[r2SCAN+D3(BJ)] C10H8I2N2Pt [C2/c]: volume = 12.8 Å³ per atom; vs lab value: volume = 13.24 Å³/atom (295 K, diffraction)
[GGA-PBEsol] Ti3Ag3Ni2 [R-3m]: volume = 14.8 Å³ per atom
[GGA-PBEsol] PdPtB [Fdd2]: volume = 12.7 Å³ per atom
[GGA-PBEsol] PbSn2S3 [P-3m1]: volume = 24.2 Å³ per atom
[GGA-PBEsol] Cs2Cu2ZrTe4 [P2], C222 order with 50% unlike pairs (remark: doubtful: it relaxed to a cell whose proportions differ from the given one's by over 8%): volume = 32.8 Å³ per atom
[r²SCAN] MoPd4Ag [Pmmm]: volume = 15.3 Å³ per atom
[SG4] Nb5C4N [R-3m], at 2.5 GPa: volume = 10.8 Å³ per atom
[r²SCAN] In4Ga2AlAs7 [C2], +1.6% biaxial strain in the (001) plane: volume = 26.4 Å³ per atom
[r2SCAN+rVV10] MgZr2Mo [P4/mmm], +2.25% uniaxial strain along [001]: volume = 20.6 Å³ per atom
[rVV10] C10H24N2O4 [C2/m]: volume = 8.5 Å³ per atom; vs lab value: volume = 9.15 Å³/atom (298 K, diffraction)
[HSE06+D3] C12H9NOS2 [P2_1/c], at 1 GPa: volume = 10.3 Å³ per atom; vs lab value: C12H9NOS2 (P21/c) at ambient pressure: volume = 11.04 Å³/atom (100 K, diffraction)
[r²SCAN] TaW2Ga [Ama2]: volume = 15.9 Å³ per atom
[GGA-PBEsol] Cu3Se2 [R32]: volume = 16.2 Å³ per atom; vs lab value: Cu3Se2 (P-421m): volume = 17.56 Å³/atom (diffraction)
[r2SCAN+D3(BJ)-ATM] C18H16N2O4 [P-1]: volume = 9.3 Å³ per atom; vs lab value: volume = 9.92 Å³/atom (293 K, diffraction)
[r²SCAN] Sn4SSe3 [C2/m], -2.4% uniaxial strain along [001]: volume = 26.3 Å³ per atom
[PET-MAD-S 1.6 (machine-learned potential)] ordered Ba0.25Sr0.25Ca0.5ZnGe [C2/m]: volume = 23.7 Å³ per atom
[HSE] NaCdF3 [R3c], +2% uniaxial strain along [11-20]: volume = 14.7 Å³ per atom
[GGA-PBEsol] CV2 [P-3m1]: volume = 10.6 Å³ per atom; vs lab value: CV2 (Pbcn): volume = 10.99 Å³/atom (diffraction)
[OFR2] Al3In3P2As3Sb [Pmm2]: volume = 25.3 Å³ per atom
[r²SCAN] μ-Nb7Ni6, +1% uniaxial strain along [1-100]: volume = 14.4 Å³ per atom
[r²SCAN] Ga5Al3P8 [Amm2], -3% uniaxial strain along [001]: volume = 20.1 Å³ per atom
[MEAM (force field)] TiNi2 [Immm] (remark: doubtful: it relaxed to a cell whose proportions differ from the given one's by over 8%): volume = 12.8 Å³ per atom
[r2SCAN+rVV10] LaRu2Zn2C [P4/mmm]: volume = 15.6 Å³ per atom
[GFN1-xTB (tight binding)] W2S3 [P2_1/m]: volume = 17.1 Å³ per atom
[r²SCAN] hexagonal Mn3Ge, -0.75% uniaxial strain along [0001]: volume = 14.1 Å³ per atom
[GGA-PBEsol] NiAgB2F8 [P-3m1]: volume = 13.2 Å³ per atom
[r²SCAN] ordered CdS0.5Se0.25Te0.25 [R3m]: volume = 22.9 Å³ per atom
[PET-MAD-S 1.6 (machine-learned potential)] Li2CaAsP [I4mm]: volume = 18.1 Å³ per atom
[GGA-PBEsol] Ni2B [I4/mcm]: volume = 8.5 Å³ per atom; vs lab value: volume = 8.82 Å³/atom (diffraction)
[LDA] MnCdZn2 [I4/mmm]: volume = 14.4 Å³ per atom
[Stillinger-Weber (force field)] CdS [R3m], at 1.5 GPa: volume = 24.2 Å³ per atom; vs lab value: CdS (F-43m) at ambient pressure: volume = 24.81 Å³/atom (diffraction)
[GGA-PBEsol] X2-Y2SiO5 [C2/c]: volume = 13.2 Å³ per atom; vs lab value: volume = 13.32 Å³/atom (diffraction)